{"formula": "HfZrN2", "sg": "P-3m1", "case": "P-3m1 order with 12% unlike pairs", "xc": "MS2", "remark": "doubtful: it includes the strain energy of another functional's geometry", "heat of formation [eV/atom]": -1.8}
{"formula": "AsClCuIn", "sg": "R3m", "xc": "PBE+D3(BJ)", "heat of formation [eV/atom]": -0.1}
{"formula": "RbAuSe", "sg": "Cmcm", "xc": "HSE06@PBE", "computed minimum direct band gap [eV]": 2.898}
{"formula": "N3Sc2Y", "sg": "I4/mmm", "case": "(001) plane strained biaxially by +1.6%", "xc": "HSEsol", "computed energy band gap [eV]": 1.0}
{"formula": "In4SSe2Te", "case": "sheet", "xc": "HSE06@PBE", "computed minimum direct band gap [eV]": 2.012}
{"formula": "AuS2Sb", "sg": "C2/m", "case": "1 GPa", "xc": "PBE+D3(BJ)", "density of states at the Fermi level [states/eV per atom]": 0.232}
{"formula": "Ga3PSb2", "sg": "I-4m2", "xc": "SevenNet-0 (machine-learned potential)", "remark": "without LO-TO splitting", "highest Γ-point phonon frequency [cm⁻¹]": 291}
{"formula": "ClPZr", "sg": "P3m1", "case": "(0001) plane strained biaxially by +1.6%", "xc": "PET-OMat-S+D3(BJ) (machine-learned potential)", "average volume per atom [Å3/atom]": 23}
{"formula": "O6Pb2SnTi", "sg": "Pmm2", "xc": "SevenNet-0 (machine-learned potential)", "minimum optical phonon frequency ω_min at the Γ point (imaginary modes negative) [cm⁻¹]": -27.24}
{"formula": "GeO6Si2", "sg": "C222", "case": "(100) plane strained biaxially by +3.6%", "xc": "r2SCAN", "remark": "doubtful", "hole eff. mass (directional harmonic avg.) [m_0]": 2.626}
{"formula": "rock-salt AsSc", "case": "(001) plane strained biaxially by -1%", "lab value": "unstrained AsSc (Fm-3m): volume = 20.39 Å³/atom (diffraction)", "xc": "PBE", "average volume per atom [Å3/atom]": 20}
{"formula": "wurtzite HgTe", "sg": "P63mc", "case": "-1.2% biaxial strain in the (11-20) plane", "lab value": "unstrained HgTe (F-43m): volume = 33.50 Å³/atom (diffraction)", "xc": "SevenNet-l3i5 (machine-learned potential)", "average volume per atom [Å3/atom]": 37}
{"formula": "InN", "case": "(11-20) plane strained biaxially by -1.2%", "xc": "PBEsol", "strain energy [meV/atom]": 3.117, "average in-plane normal stress (+ tensile, − compressive) [GPa]": -2.560}
{"formula": "GeMoSi", "sg": "Fdd2", "xc": "rSCAN", "mean density of states in a window of roughly ±0.2 eV centred on EF [states/eV per atom]": 0.233}
{"formula": "InAl3As4", "sg": "Pm", "xc": "PBE", "density ρ [g/cm3]": 4.132, "average nearest-neighbor distance [Å]": 2.498, "unit-cell edge length a [Å]": 6.772, "length of lattice vector b [Å]": 4.120, "c [Å]": 7.136, "conventional-cell β [deg]": 90.04}
{"formula": "MoS8TaW2", "sg": "Pmm2", "case": "under uniaxial strain of -3% in the [100] direction", "xc": "LDA", "average volume per atom [Å3/atom]": 17}
{"formula": "AgCl6Cs2Sc", "sg": "P4/mmm", "case": "ordered P4/mmm structure with 33% unlike-atom pairs", "xc": "CHGNet 0.3.0+D3(BJ) (machine-learned potential)", "average volume per atom [Å3/atom]": 29}
{"formula": "CaP2Ru2", "sg": "I4/mmm", "xc": "PBE+D2", "mean density of states in a window of roughly ±0.2 eV centred on EF [states/eV per atom]": 0.286}
{"formula": "cubic perovskite O3PbSn", "sg": "Pm-3m", "xc": "RPBE", "remark": "doubtful: the gap is so narrow that the bands may be inverted", "conduction-band effective mass [m_0]": 0.18}
{"formula": "CdSc2O4", "sg": "Fd-3m", "case": "on the lattice of CdIn2O4", "xc": "PBE", "remark": "without LO-TO splitting", "highest Γ-point phonon frequency [cm⁻¹]": 541}
{"formula": "Ca2O6PtTi", "sg": "C2/m", "xc": "PBE", "hole eff. mass (directional harmonic avg.) [m_0]": 2.877}
{"formula": "CHf2N3Ti2", "sg": "Cm", "case": "(001) plane strained biaxially by -0.8%", "xc": "revTPSS", "mean density of states in a window of roughly ±0.2 eV centred on EF [states/eV per atom]": 0.345}
{"formula": "Ba2O7Ta2", "sg": "Imma", "case": "(010) plane strained biaxially by +0.75%", "xc": "PET-MAD-S 1.6 (machine-learned potential)", "average volume per atom [Å3/atom]": 15}
{"formula": "tetragonal SrTiO3", "sg": "I4/mcm", "lab value": "electron mass = 1.5 m_e (single crystal, quantum oscillations)", "xc": "GLLB-SC", "conduction-band effective mass [m_0]": 0.80}
{"formula": "BiBr6Cs2Li", "sg": "P4/mmm", "xc": "SevenNet-0 (machine-learned potential)", "bulk modulus B [GPa]": 18}
{"formula": "GeO4PbRb2", "sg": "C2", "xc": "SevenNet-0+D3(BJ) (machine-learned potential)", "heat of formation [eV/atom]": -1.6}
{"formula": "AsK4Li2P", "sg": "Amm2", "xc": "PBE", "computed minimum direct band gap [eV]": 0.991}
{"formula": "InN4Sc2Y", "sg": "Cccm", "xc": "PBEsol", "conduction-band effective mass [m_0]": 0.27}
{"formula": "AlGaN2", "sg": "P3m1", "case": "ordered P3m1 structure with 17% unlike-atom pairs", "xc": "LDA", "remark": "doubtful: it includes the strain energy of another functional's geometry", "heat of formation [eV/atom]": -1.3}
{"formula": "Ge2Mo", "sg": "Pnma", "case": "under uniaxial strain of +1% in the [001] direction", "lab value": "unstrained Ge2Mo (Pnma): volume = 15.65 Å³/atom (diffraction)", "xc": "SevenNet-0 (machine-learned potential)", "average volume per atom [Å3/atom]": 16}
{"formula": "InS", "case": "sheet, uniaxial Δa/a0 = +2.4%, with a the shortest lattice vector", "xc": "PBE+D3(BJ)+SOC", "VBM depth below vacuum [eV]": 6.2}
{"formula": "cubic perovskite F3KNi", "sg": "Pm-3m", "case": "under uniaxial strain of -1.2% in the [110] direction", "xc": "PBE", "remark": "doubtful", "conduction-band effective mass [m_0]": 2.29}